| Crystal | Symmetry | Method | Result | experiment |
|---|---|---|---|---|
| TaNiS3 | P21/m | hybrid DFT (HSE06) | calculated band gap 0.00 eV | - |
| Mg3RhAg2In3 | P-62m | DFT (r2SCAN) | interband ε2 at 0.5 eV 99; interband ε2 at 0.75 eV 48; interband ε2 at 1 eV 36; interband ε2 at 1.25 eV 28; interband ε2 at 1.5 eV 30; interband ε2 at 2 eV 20 | - |
| Ag1 Au14 Pt1 | #38 | DFT (r2SCAN) | Fermi-level density of states g(EF) in the presence of SOC 0.39 per eV per atom | - |
| Cs1 Fe1 S2 | #71 | DFT (r2SCAN) | magnetic transition temperature from mean-field theory (MFT) 2010 K; Weiss temperature θW -2330 K | - |
| C7H4BClF3KO | #14 | r²SCAN+rVV10 | volume per atom 12.1 Å^3/atom | - |
| La2MgIrO6 | R-3 | DFT (r2SCAN) | iridium site moment 0.46 μ_B | La2MgIrO6 (P21/c): ordered moment = 0.6 μB (for Ir, new refinement of earlier neutron powder data) |
| Cs1 P1 S5 Ti1 | #2 | r²SCAN+rVV10 | occupied S 3p band centre relative to the VBM -2.10 eV | - |
| In13 Pd6 Yb2 | #12 | DFT (r2SCAN) | Re εr at 633 nm wavelength -11; Im(ε) at 633 nm 24 | - |